First-principles data

| compound | space group | theory | result | experimental value |
|---|---|---|---|---|
| ScCuSi | Pnma | DFT (r2SCAN) | mean imaginary dielectric constant ε₂ due to interband transitions at wavelengths of 800 to 2500 nm 28 | - |
| Co4Al3Si | P4/mmm | DFT (r2SCAN) | reflectance at a wavelength of 450 nm 39 %; reflectance at a wavelength of 550 nm 44 %; reflectance at a wavelength of 633 nm 43 %; reflectance at a wavelength of 650 nm 43 % | - |
| Pb2ZnNpO8 | Cmmm | DFT (r2SCAN) | conduction-band effective mass along c 0.99 m_0; effective mass of electrons along the crystallographic a axis 2.5 m_0; electron m* (∥ b) 2.8 m_0 | - |
| MoPt6Zn | P4/mmm | DFT (r2SCAN) | electron occupation of the 4d subshell per molybdenum atom 5.1; normalized first moment of the occupied Mo 4d projected density of states about E_F -3.88 eV; electron occupation of the 5d subshell per platinum atom 9.0; normalized first moment of the occupied Pt 5d projected density of states about E_F -3.90 eV; electron occupation of the 3d subshell per zinc atom 10; normalized first moment of the occupied Zn 3d projected density of states about E_F -7.55 eV | - |
| Sr3CaU2N6 | C2/m | DFT (r2SCAN) | energy above the ground-state hull 25 meV atom⁻¹; cohesive energy (E_coh) 5.34 eV/atom; ρ 7.28 g/cc; ΔE_f with SOC -1.434 eV/atom | - |
| La2Au3Si | Pmm2 | DFT (r2SCAN) | shortest Au–Si distance 2.49 Å; nearest-neighbour Au–Au distance 2.77 Å; shortest La–Au distance 3.20 Å | - |
| CaMg2Cu | P4/nmm | DFT (r2SCAN) | ρλ figure of merit along the worst transport axis 12.3 ×10⁻¹⁶ Ω m² | - |
| Hg4PaI5 | I4/m | r2SCAN+rVV10 | energy above the ground-state hull 131 meV atom⁻¹; cohesive energy (E_coh) 2.20 eV/atom; ρ 6.92 g/cc; ΔE_f with SOC -0.465 eV/atom | - |
| NiPdZn2 | P4/mmm | DFT (r2SCAN) | shortest Ni–Zn distance 2.49 Å; shortest Pd–Zn distance 2.63 Å | - |
| LuSeBr | Pmmn | r2SCAN+rVV10 | band center ε_4p − E_VBM of occupied Br states -2.45 eV | - |
| Cu2ZnSnS4 (CZTS) | P-42c | DFT (r2SCAN) | hole eff. mass (ab plane) 0.86 m_0; c-axis hole mass m_h,c 0.74 m_0 | - |
| SrIn2Sn | P4/mmm | DFT (r2SCAN) | average volume per atom 28.2 Å^3/atom | - |
| Ca3Ag3Ga | C2/m | DFT (r2SCAN) | average QTAIM charge of Ca 1.37 e; average QTAIM charge of Ag -1.21 e; average QTAIM charge of Ga -0.47 e | - |
| HfZrON2 | I4mm | DFT (r2SCAN) | compression modulus 162 GPa | - |
| BaAg(CO3)2 | C2/c | r2SCAN shifted to the HSE06 gap | n_∞ 2.26; clamped-ion dielectric permittivity ε(∞) 5.10; n at 589 nm 1.91; long-wavelength birefringence 0.853; refractive-index anisotropy at 589 nm 1.841; lowest photon energy with direct absorption coefficient α_dir ≥ 1 μm⁻¹ 1.58 eV | - |
| VMo15 | Cmmm | DFT (r2SCAN) | interband contribution to ε_2 at 3 eV 25; interband contribution to ε_2 at 5 eV 19 | - |
| ScSnNbO6 | P42nm | DFT (r2SCAN) | hole eff. mass (ab plane) 1.8 m_0; c-axis hole mass m_h,c 2.1 m_0 | - |
| Li4Mn3Fe(BO3)4 | P1 | r2SCAN+U | energy above the ground-state hull 3 meV atom⁻¹; ρ 3.36 g/cc | - |
| Mg3AuGa | C2/m | DFT (r2SCAN) | unscreened Drude plasma energy 6.07 eV; lowest unscreened intraband plasma energy over electric-field directions 4.54 eV; first (lowest) plasmon energy 11.39 eV; negative of the ratio of the real to the imaginary part of the permittivity at 633 nm 0.58; solar absorptivity of the opaque material 23 %; daylight transmission at 10 nm thickness 18 % | - |
| SrPd2Bi2 | P4/nmm | r2SCAN+rVV10 | average QTAIM charge of Sr 1.44 e; average QTAIM charge of Pd -0.67 e; average QTAIM charge of Bi -0.05 e | - |
| C16H12CdN10S2 | P-1 | r2SCAN+rVV10 | average volume per atom 11.4 Å^3/atom | volume 12.01 Å³/atom (294 K, diffraction) |
| ScCu3Zn6 | P2_1/c | DFT (r2SCAN) | average volume per atom 14.4 Å^3/atom | - |
| LiNiCoF6 | P4_2nm | r2SCAN+U shifted to the HSE06 gap | n_∞ 1.64; clamped-ion dielectric permittivity ε(∞) 2.68; n at 589 nm 1.69; long-wavelength birefringence 0.005; refractive-index anisotropy at 589 nm 0.011; Abbe number 13 | - |
| RbAcPdO3 | C2/m | DFT (r2SCAN) | ΔH_f -2.13 eV/atom | - |